Computed values

Q: What does r2SCAN+U give for HfCoF₆ (space group P-1, No. 2)?
A: The atomic volume is 14.7 Å³ per atom.

Task: estimate the r2SCAN+rVV10 result for ULiSb₂ (space group P4/nmm, No. 129).
Answer: atomic volume 24.7 Å³ per atom

Q: What does r2SCAN+D3 give for Ca(OH)₂·3H₂O (space group P1, No. 1)?
A: The atomic volume is 7.6 Å³ per atom.

Task: estimate the r2SCAN+U result for CsFeSe₂O₈ (space group P-3m1, No. 164).
Answer: atomic volume 18.1 Å³ per atom

Q: What does r2SCAN+U give for Cd3Ni2F12 (space group R3)?
A: The atomic volume is 13.3 Å³ per atom.

Q: What does r²SCAN give for NiLuP (space group P6₃/mmc, No. 194)?
A: The atomic volume is 15.8 Å³ per atom.

Task: estimate the r²SCAN result for Cr₃FeS₆ (space group R-3, No. 148).
Answer: atomic volume 17.6 Å³ per atom

Q: What does r2SCAN+rVV10 give for Cd2PoTe (space group I-42d)?
A: The atomic volume is 36.1 Å³ per atom.

Q: What does r2SCAN+U give for olivine lithium iron(II) arsenate?
A: The atomic volume is 11.2 Å³ per atom.

Task: estimate the GGA-PBE result for CuMnS2 (space group Pna21) (no spin).
Answer: atomic volume 16.9 Å³ per atom

Q: What does GGA-PBE give for USbTe (space group P4/nmm)?
A: The atomic volume is 28.4 Å³ per atom.
In the lab, it shows a volume of 28.15 Å³/atom (diffraction).

Q: What does rev-vdW-DF2 give for TaMoSe (space group P4/nmm)?
A: The atomic volume is 18.3 Å³ per atom.

Task: estimate the GGA-PBE result for Bi₂Hg₂PdLi (space group F222, No. 22).
Answer: atomic volume 23.1 Å³ per atom

Task: estimate the r²SCAN result for Cr₃PbTlSe₆ (space group C2, No. 5).
Answer: atomic volume 24.1 Å³ per atom

Task: estimate the r2SCAN+rVV10 result for Na2LiDyCl6 (space group R3).
Answer: atomic volume 23.7 Å³ per atom

Q: What does HSE06+D3 give for PtO₂ (platinic oxide) (space group Pbcn, No. 60)?
A: The atomic volume is 10.4 Å³ per atom.

Q: What does GGA-PBE give for ScLiSi₂O₆ clinopyroxene (space group C2/c, No. 15)?
A: The atomic volume is 11.4 Å³ per atom.
Experimentally, it has a volume of 11.02 Å³/atom (diffraction).

Task: estimate the rev-vdW-DF2 result for InOCl (indium oxide chloride) (space group Pmmn, No. 59).
Answer: atomic volume 19.8 Å³ per atom

Q: What does r2SCAN+U+rVV10 give for Mo₂Mn₂O₇F₂ (space group Imm2, No. 44)?
A: The atomic volume is 13.4 Å³ per atom.

Q: What does r²SCAN give for Rh2FeSi (space group I4/mmm)?
A: The atomic volume is 12.9 Å³ per atom.

Task: estimate the r²SCAN result for PbZr₂C MAX phase.
Answer: atomic volume 18.7 Å³ per atom

Task: estimate the r²SCAN result for PdRa₂TeO₆ (space group Fm-3m, No. 225).
Answer: atomic volume 14.8 Å³ per atom

Q: What does GGA-PBE give for NiZr (space group I4/m, No. 87) (non-spin-polarized)?
A: The atomic volume is 16.5 Å³ per atom.
Experimentally, NiZr (Cmcm) has a volume of 16.65 Å³/atom (diffraction).

Q: What does r²SCAN give for Ni₄Nb₃Ge₂Sb₂ (space group Pmm2, No. 25)?
A: The atomic volume is 17.6 Å³ per atom.